Computed values

- tetragonal VTiGe [P4/nmm, no. 129]: LDA calculated band gap 0.0 eV
- Ni3CN [Cmcm]: LDA density of states within about 0.4 eV of the Fermi level 0.584 states/eV per atom
- cubic Co₂Rh [Fd-3m, no. 227], Pd(Rh), 1 in 8: PBEsol lattice constant a 6.565 Å, mean distance from the doped site to its 16 nearest neighbours 2.765 Å, change in volume per atom 0.279 %
- trigonal Sn₂In₄Au₃ [P-3m1, no. 164], V(Sn)⁰, 36-atom cell, from the pure elements: HSE06 (remark: doubtful: it includes the strain energy of another functional's geometry) defect formation energy 0.7 eV
- Ni2V2O7 [C2/c]: HSE06 (remark: not the ground state) volume 13 Å³ per atom [experiment: Ni2V2O7 (P21/c): volume 11.33 Å³/atom (diffraction)]
- triclinic PtNi₈Si₃ [P1, no. 1], close pair: r2SCAN density of states within about 0.4 eV of the Fermi level 0.684 states/eV per atom
- tetragonal CuY₂La [P4/mmm, no. 123]: MACE-MPA-0 (machine-learned potential) (remark: without LO-TO splitting) top optical phonon 122 cm⁻¹
- orthorhombic copper metasilicate (CuSiO₃) [Pmma, no. 51]: r2SCAN (remark: not the ground state) largest spin moment on one atom 0.722 μB
- Pt5Ni [P-62m], (10-10) surface, 16.3 Å film: r2SCAN net moment 0.5 μB per atom
- hexagonal ordered Ba₀.₅Sr₀.₅Au₂ [P6/mmm, no. 191], V(Sr)⁰, 24-atom cell, from the pure elements: rMS-RPBEl (remark: doubtful: it includes the strain energy of another functional's geometry) defect formation energy 3.2 eV
- tetragonal IrSrGe₃ [I4mm, no. 107], (100) surface plane, 11.1 Å film: r2SCAN+SOC density of states within about 0.2 eV of the Fermi level 0.411 states/eV per atom
- monoclinic TlRuOCl₄ [C2/m, no. 12]: r2SCAN+rVV10 lattice constant a 11.90 Å, lattice constant b 3.659 Å, lattice constant c 7.074 Å, density 5.250 g/cm³, mean distance to the nearest neighbour 2.301 Å, β of the conventional cell 108.0 °
- MgLaSn [Fmmm]: HSE06 density of states within about 0.4 eV of the Fermi level 0.371 states/eV per atom, shear modulus (Hill average) 36.39 GPa, Young's modulus (Hill average) 88.96 GPa, Poisson's ratio (Hill average) 0.222, longitudinal speed of sound in a polycrystal 4.339 km/s, transverse speed of sound in a polycrystal 2.593 km/s
- rhombohedral Ga₃InBP₅ [R3m, no. 160], (11-20) surface plane, 7.6 Å film: PBEsol calculated smallest direct gap 1.176 eV
- hexagonal RhTiP [P-62m, no. 189], (10-10) surface plane, 5.4 Å film: vdW-DF-cx (remark: doubtful: the cell's symmetry or starting geometry may have kept it from a lower structure) electron affinity 3.6 eV
- Ir4Sb3AsS4 [R3]: PET-OMat-S (machine-learned potential) transverse speed of sound in a polycrystal 2.987 km/s, elastic Debye temperature 373.3 K